{"formula": "LaIrPdGe2", "sg": "No. 129", "xc": "r2SCAN meta-GGA", "colour CIELAB (L*)": 72, "colour CIELAB (a*)": 9, "colour CIELAB (b*)": 8, "colour CIELAB (C*)": 12}
{"formula": "NdO(NO3)", "sg": "No. 54", "xc": "r²SCAN+rVV10", "volume [Å³ per atom]": 12.2, "experimental value": "NdO(NO3) (Pnma): volume = 14.10 Å³/atom (293 K, diffraction)"}
{"formula": "CsMg(NH)(NH2)", "sg": "Pnma", "xc": "r2SCAN meta-GGA", "calculated least direct gap [eV]": 2.35}
{"formula": "Cu5Zn4", "sg": "No. 139", "xc": "r2SCAN meta-GGA", "electrons per atom (filled shells, Cu 3d)": 9.8, "band centre from the Fermi level (filled shells, Cu 3d) [eV]": -3.30, "electrons per atom (filled shells, Zn 3d)": 10, "band centre from the Fermi level (filled shells, Zn 3d) [eV]": -7.86}
{"formula": "Na4Sc3CrO8", "sg": "No. 166", "xc": "r²SCAN with spin–orbit coupling", "magnetic anisotropy constant [MJ/m³]": 0.058, "magnetic anisotropy energy [meV per magnetic atom]": 0.065}
{"formula": "Ti6VSb2", "sg": "P-62m", "xc": "r2SCAN meta-GGA", "states at Fermi level with spin-orbit coupling [per eV per atom]": 0.79}
{"formula": "HfNi2Ga5", "sg": "No. 139", "xc": "r2SCAN meta-GGA", "volume [Å³ per atom]": 14.3}
{"formula": "Pt3Rh2Se10", "sg": "No. 164", "xc": "r²SCAN+rVV10", "elastic constant (C11) [GPa]": 159, "elastic constant (C12) [GPa]": 69.4, "elastic constant (C13) [GPa]": 32.6, "elastic constant (C33) [GPa]": 40.6, "elastic constant (C44) [GPa]": 23.4, "elastic constant (C14) [GPa]": -8.2}
{"formula": "CeSc2Br6", "sg": "No. 12", "xc": "r²SCAN+rVV10", "formation energy [eV per atom]": -1.80}
{"formula": "BaCu2Ga2", "sg": "C2/c", "xc": "r2SCAN meta-GGA", "width of hyperbolic range [eV]": 0.00, "mean interband ε2 from 800 to 2500 nm": 33}
{"formula": "La4In2C", "sg": "No. 141", "xc": "r2SCAN meta-GGA", "band centre from the Fermi level (filled shells, In 5p) [eV]": -1.42, "electrons per atom (filled shells, C 2p)": 3.0, "band centre from the Fermi level (filled shells, C 2p) [eV]": -1.98}
{"formula": "FrRu2O8", "sg": "No. 166", "xc": "r2SCAN meta-GGA", "nearest neighbours (Ru–O) [Å]": 1.70, "nearest neighbours (Fr–O) [Å]": 3.19}